DFT-PBEsol run on tetragonal HfTiNbN3 in I4mm, no. 107, at 4.5 GPa (remark: without LO-TO splitting) finished: maximum zone-center phonon frequency (no LO-TO splitting) = 647 cm⁻¹
DFT-r2SCAN run on monoclinic ordered Mg0.4Zn0.6O in Cm, no. 8 (remark: without LO-TO splitting) finished: maximum zone-center phonon frequency (no LO-TO splitting) = 595 cm⁻¹
DFT-r2SCAN run on AlB2-type VB2 in P6/mmm, -1.5% uniaxial strain along [0001] (remark: without LO-TO splitting) finished: maximum zone-center phonon frequency (no LO-TO splitting) = 929 cm⁻¹
DFT-r2SCAN run on tetragonal InGa2Al2As5 in I-4m2, no. 119 (remark: without LO-TO splitting) finished: maximum zone-center phonon frequency (no LO-TO splitting) = 384 cm⁻¹
DFT (LDA) run on cubic BaSrAuP in F-43m, no. 216 (remark: without LO-TO splitting) finished: maximum zone-center phonon frequency (no LO-TO splitting) = 159 cm⁻¹
SOGGA run on cubic Ca3AlO in Pm-3m, no. 221, +1% uniaxial strain along [110], other dimensions held (remark: without LO-TO splitting) finished: maximum zone-center phonon frequency (no LO-TO splitting) = 283 cm⁻¹
DFT-r2SCAN run on monoclinic Y4HfZrN6 in C2/m, no. 12, -1.2% biaxial strain in the (001) plane (remark: without LO-TO splitting) finished: maximum zone-center phonon frequency (no LO-TO splitting) = 587 cm⁻¹
DFT-HSE06 run on LaPdZnGe2 in I-4m2, -1% biaxial strain in the (110) plane (remark: without LO-TO splitting) finished: maximum zone-center phonon frequency (no LO-TO splitting) = 241 cm⁻¹
DFT-PBEsol run on Ba2CrVSO5 in I4mm (remark: not the ground state; without LO-TO splitting) finished: maximum zone-center phonon frequency (no LO-TO splitting) = 578 cm⁻¹
HISS run on V5Al in Cmmm, at 15 GPa (remark: without LO-TO splitting) finished: maximum zone-center phonon frequency (no LO-TO splitting) = 440 cm⁻¹
SG4 run on ZrAuGa2 in P4/mmm, at 1.5 GPa (remark: without LO-TO splitting) finished: maximum zone-center phonon frequency (no LO-TO splitting) = 236 cm⁻¹
DFT-PBEsol run on monoclinic Ru5Ge in P2/m, no. 10 (remark: doubtful: it relaxed to a cell whose proportions differ from the given one's by over 8%; without LO-TO splitting) finished: maximum zone-center phonon frequency (no LO-TO splitting) = 246 cm⁻¹
r2SCAN+D3(BJ) run on rhombohedral HfZr2S6 in R-3, no. 148 (remark: without LO-TO splitting) finished: maximum zone-center phonon frequency (no LO-TO splitting) = 329 cm⁻¹
MACE-MPA-0 (machine-learned potential) run on tetragonal K3CdH5 in I4/mcm, no. 140 (remark: without LO-TO splitting) finished: maximum zone-center phonon frequency (no LO-TO splitting) = 1469 cm⁻¹
DFT-PBEsol run on rhombohedral InGa4P3Sb2 in R3m, no. 160, +3% biaxial strain in the (0001) plane, other dimensions held (remark: doubtful: differences from other cells or methods may come from unequal k-meshes, smearings or other settings; without LO-TO splitting) finished: maximum zone-center phonon frequency (no LO-TO splitting) = 339 cm⁻¹
PET-OMat-S (machine-learned potential) run on tetragonal CaNi2Zn2 in I4/mmm, no. 139 (remark: without LO-TO splitting) finished: maximum zone-center phonon frequency (no LO-TO splitting) = 253 cm⁻¹
DFT-HSE06 run on rhombohedral CuTlO2 in R-3m, no. 166 (remark: without LO-TO splitting) finished: maximum zone-center phonon frequency (no LO-TO splitting) = 628 cm⁻¹
PET-OMat-S (machine-learned potential) run on cubic MgZrIrIn in F-43m, no. 216, +1.5% biaxial strain in the (001) plane (remark: without LO-TO splitting) finished: maximum zone-center phonon frequency (no LO-TO splitting) = 278 cm⁻¹
GFN1-xTB (tight binding) run on In4AlP5 in R3m (remark: without LO-TO splitting) finished: maximum zone-center phonon frequency (no LO-TO splitting) = 372 cm⁻¹
SevenNet-0 (machine-learned potential) run on Mg2CoSn in P63/mmc, +2% uniaxial strain along [11-20] (remark: without LO-TO splitting) finished: maximum zone-center phonon frequency (no LO-TO splitting) = 289 cm⁻¹
PET-MAD-S 1.6 (machine-learned potential) run on trigonal GaGeP in P3m1, no. 156 (remark: without LO-TO splitting) finished: maximum zone-center phonon frequency (no LO-TO splitting) = 376 cm⁻¹
DFT-PBEsol run on tetragonal GaAl2As3 in I-4m2, no. 119, +2.4% biaxial strain in the (110) plane (remark: without LO-TO splitting) finished: maximum zone-center phonon frequency (no LO-TO splitting) = 377 cm⁻¹
PET-OMat-S (machine-learned potential) run on rhombohedral Pb3SnSe3Te in R3m, no. 160, -3% biaxial strain in the (0001) plane, other dimensions held (remark: without LO-TO splitting) finished: maximum zone-center phonon frequency (no LO-TO splitting) = 162 cm⁻¹
DFT-PBEsol run on HfSn3O8 in Pmmm (remark: without LO-TO splitting) finished: maximum zone-center phonon frequency (no LO-TO splitting) = 758 cm⁻¹
DFT-r2SCAN run on tetragonal Hg4Ag3 in I4/mmm, no. 139 (remark: without LO-TO splitting) finished: maximum zone-center phonon frequency (no LO-TO splitting) = 132 cm⁻¹
PET-OMAD-S (machine-learned potential) run on D022 VNi3 in I4/mmm (remark: without LO-TO splitting) finished: maximum zone-center phonon frequency (no LO-TO splitting) = 271 cm⁻¹
DFT-HSE06 run on tetragonal SrPdSn2Si in I4mm, no. 107 (remark: without LO-TO splitting) finished: maximum zone-center phonon frequency (no LO-TO splitting) = 322 cm⁻¹
DFT-PBEsol run on monoclinic dialuminum triselenide in Cc, no. 9, -1% biaxial strain in the (001) plane (remark: without LO-TO splitting) finished: maximum zone-center phonon frequency (no LO-TO splitting) = 419 cm⁻¹
PET-MAD-S 1.6 (machine-learned potential) run on monoclinic Al6AsPS4 in C2/m, no. 12 (remark: without LO-TO splitting) finished: maximum zone-center phonon frequency (no LO-TO splitting) = 381 cm⁻¹
DFT-PBEsol run on ZrSn6 in Fm-3m (remark: without LO-TO splitting) finished: maximum zone-center phonon frequency (no LO-TO splitting) = 160 cm⁻¹
DFT-PBEsol run on monoclinic Na2YSbSe4 in P2/m, no. 10 (remark: without LO-TO splitting) finished: maximum zone-center phonon frequency (no LO-TO splitting) = 209 cm⁻¹
DFT-HSE06 run on tetragonal gadolinium orthovanadate in P4/nbm, no. 125, -3% uniaxial strain along [110], other dimensions held (remark: without LO-TO splitting) finished: maximum zone-center phonon frequency (no LO-TO splitting) = 862 cm⁻¹; vs experiment: unstrained GdVO4 (I41/a): highest zone-centre phonon = 830 cm⁻¹ (Raman)